Within r²SCAN, monoclinic KPr(SeO4)2 (#14) is found to have a K/μ of 1.65, a vl of 4.17 km s⁻¹, a transverse acoustic velocity of 2.42 km s⁻¹, an average sound speed v_avg of 2.68 km s⁻¹, a Debye temperature of 324 K and a κL,min of 0.82 W/m·K.
Within r²SCAN, rhombohedral SrMgAu4Zn2 (#166) (remark: metallic, and in good metals electrons carry most of the heat) is found to have a K/μ of 3.33, a vl of 3.04 km s⁻¹, a transverse acoustic velocity of 1.41 km s⁻¹, an average sound speed v_avg of 1.58 km s⁻¹, a Debye temperature of 174 K and a κL,min of 0.44 W/m·K.
orthorhombic Mg2Ni2Al (#71) was studied in r²SCAN (remark: metallic, and in good metals electrons carry most of the heat), where its K/μ equals 2.14, its vl equals 6.00 km s⁻¹, its transverse acoustic velocity equals 3.22 km s⁻¹, its average sound speed v_avg equals 3.59 km s⁻¹, its Debye temperature equals 433 K and its κL,min equals 1.1 W/m·K.
tetragonal UB4 (#127) was studied in r²SCAN (remark: metallic, and in good metals electrons carry most of the heat), where its K/μ equals 0.97, its vl equals 6.87 km s⁻¹, its transverse acoustic velocity equals 4.52 km s⁻¹, its average sound speed v_avg equals 4.95 km s⁻¹, its Debye temperature equals 682 K and its κL,min equals 1.9 W/m·K. In the lab, it shows a Debye temperature of 686.4 K (polycrystal, from elastic constants, resonant ultrasound).
Within r²SCAN, orthorhombic ErNiB4 (#55) (remark: metallic, and in good metals electrons carry most of the heat) is found to have a K/μ of 1.34, a vl of 7.28 km s⁻¹, a transverse acoustic velocity of 4.46 km s⁻¹, an average sound speed v_avg of 4.92 km s⁻¹, a Debye temperature of 694 K and a κL,min of 2.0 W/m·K.
Within r²SCAN+rVV10, triclinic C7H5Cl2FN2O3 (#2) is found to have a K/μ of 2.11, a vl of 3.59 km s⁻¹, a transverse acoustic velocity of 1.93 km s⁻¹, an average sound speed v_avg of 2.16 km s⁻¹, a Debye temperature of 290 K and a κL,min of 0.84 W/m·K.
Within r²SCAN, tetragonal MnNi5S (#123) (remark: metallic, and in good metals electrons carry most of the heat) is found to have a K/μ of 2.25, a vl of 6.00 km s⁻¹, a transverse acoustic velocity of 3.17 km s⁻¹, an average sound speed v_avg of 3.54 km s⁻¹, a Debye temperature of 467 K and a κL,min of 1.3 W/m·K.
Within r²SCAN, La2Cu3InGa4 (P-4m2) (remark: metallic, and in good metals electrons carry most of the heat) is found to have a K/μ of 1.78, a vl of 4.55 km s⁻¹, a transverse acoustic velocity of 2.58 km s⁻¹, an average sound speed v_avg of 2.87 km s⁻¹, a Debye temperature of 318 K and a κL,min of 0.75 W/m·K.
Within r²SCAN, tetragonal Sc2Pd9Au (#123) (remark: metallic, and in good metals electrons carry most of the heat) is found to have a K/μ of 3.11, a vl of 4.61 km s⁻¹, a transverse acoustic velocity of 2.19 km s⁻¹, an average sound speed v_avg of 2.46 km s⁻¹, a Debye temperature of 293 K and a κL,min of 0.80 W/m·K.
triclinic Tl2SiSeS2 (#2) was studied in r²SCAN+rVV10, where its K/μ equals 2.27, its vl equals 2.40 km s⁻¹, its transverse acoustic velocity equals 1.26 km s⁻¹, its average sound speed v_avg equals 1.41 km s⁻¹, its Debye temperature equals 141 K and its κL,min equals 0.31 W/m·K.
Within r²SCAN, tetragonal ZrNb2Al5 (#139) (remark: metallic, and in good metals electrons carry most of the heat) is found to have a K/μ of 1.70, a vl of 6.75 km s⁻¹, a transverse acoustic velocity of 3.87 km s⁻¹, an average sound speed v_avg of 4.30 km s⁻¹, a Debye temperature of 499 K and a κL,min of 1.2 W/m·K.
Within r²SCAN+rVV10, RbHS3 (P21) is found to have a K/μ of 2.55, a vl of 3.12 km s⁻¹, a transverse acoustic velocity of 1.58 km s⁻¹, an average sound speed v_avg of 1.77 km s⁻¹, a Debye temperature of 183 K and a κL,min of 0.42 W/m·K.
Within r²SCAN, HgMn(SCN)4 (I-4) is found to have a K/μ of 2.00, a vl of 2.27 km s⁻¹, a transverse acoustic velocity of 1.24 km s⁻¹, an average sound speed v_avg of 1.39 km s⁻¹, a Debye temperature of 151 K and a κL,min of 0.36 W/m·K.
BaCo2Ge2 (I4/mmm) was studied in r²SCAN (remark: metallic, and in good metals electrons carry most of the heat), where its K/μ equals 1.62, its vl equals 4.01 km s⁻¹, its transverse acoustic velocity equals 2.33 km s⁻¹, its average sound speed v_avg equals 2.59 km s⁻¹, its Debye temperature equals 283 K and its κL,min equals 0.65 W/m·K.
Within r²SCAN, rhombohedral CaCu4ZnGa2 (#166) (remark: metallic, and in good metals electrons carry most of the heat) is found to have a K/μ of 2.93, a vl of 4.22 km s⁻¹, a transverse acoustic velocity of 2.05 km s⁻¹, an average sound speed v_avg of 2.30 km s⁻¹, a Debye temperature of 273 K and a κL,min of 0.74 W/m·K.
Ag2CoV2S6 (C2/m) was studied in r²SCAN, where its K/μ equals 3.13, its vl equals 4.44 km s⁻¹, its transverse acoustic velocity equals 2.10 km s⁻¹, its average sound speed v_avg equals 2.37 km s⁻¹, its Debye temperature equals 262 K and its κL,min equals 0.67 W/m·K.
triclinic K2Mo2O7 (#2) was studied in r²SCAN, where its K/μ equals 2.07, its vl equals 3.85 km s⁻¹, its transverse acoustic velocity equals 2.08 km s⁻¹, its average sound speed v_avg equals 2.33 km s⁻¹, its Debye temperature equals 275 K and its κL,min equals 0.70 W/m·K.
Within r²SCAN, tetragonal Ta6WFe (#139) (remark: metallic, and in good metals electrons carry most of the heat) is found to have a K/μ of 2.64, a vl of 4.40 km s⁻¹, a transverse acoustic velocity of 2.21 km s⁻¹, an average sound speed v_avg of 2.48 km s⁻¹, a Debye temperature of 287 K and a κL,min of 0.75 W/m·K.
Within r²SCAN, trigonal CaMgGa2Al2 (#164) (remark: metallic, and in good metals electrons carry most of the heat) is found to have a K/μ of 1.67, a vl of 5.16 km s⁻¹, a transverse acoustic velocity of 2.98 km s⁻¹, an average sound speed v_avg of 3.31 km s⁻¹, a Debye temperature of 363 K and a κL,min of 0.84 W/m·K.
Within r²SCAN, tetragonal Y5ScMg4 (#123) (remark: metallic, and in good metals electrons carry most of the heat) is found to have a K/μ of 1.77, a vl of 4.73 km s⁻¹, a transverse acoustic velocity of 2.68 km s⁻¹, an average sound speed v_avg of 2.98 km s⁻¹, a Debye temperature of 292 K and a κL,min of 0.61 W/m·K.
Within r²SCAN, rhombohedral Mg3Au2Zn7 (#166) (remark: metallic, and in good metals electrons carry most of the heat) is found to have a K/μ of 2.01, a vl of 4.35 km s⁻¹, a transverse acoustic velocity of 2.38 km s⁻¹, an average sound speed v_avg of 2.65 km s⁻¹, a Debye temperature of 311 K and a κL,min of 0.78 W/m·K.
Within r²SCAN, rhombohedral Zr3Co8Ga (#160) (remark: metallic, and in good metals electrons carry most of the heat) is found to have a K/μ of 3.60, a vl of 5.15 km s⁻¹, a transverse acoustic velocity of 2.32 km s⁻¹, an average sound speed v_avg of 2.62 km s⁻¹, a Debye temperature of 327 K and a κL,min of 0.96 W/m·K.
orthorhombic Ta4AlC2 (#63) was studied in r²SCAN (remark: metallic, and in good metals electrons carry most of the heat), where its K/μ equals 1.97, its vl equals 5.49 km s⁻¹, its transverse acoustic velocity equals 3.02 km s⁻¹, its average sound speed v_avg equals 3.36 km s⁻¹, its Debye temperature equals 417 K and its κL,min equals 1.1 W/m·K.
cubic La6Mg23Ir (#225) was studied in r²SCAN (remark: metallic, and in good metals electrons carry most of the heat), where its K/μ equals 1.87, its vl equals 4.48 km s⁻¹, its transverse acoustic velocity equals 2.50 km s⁻¹, its average sound speed v_avg equals 2.78 km s⁻¹, its Debye temperature equals 279 K and its κL,min equals 0.60 W/m·K.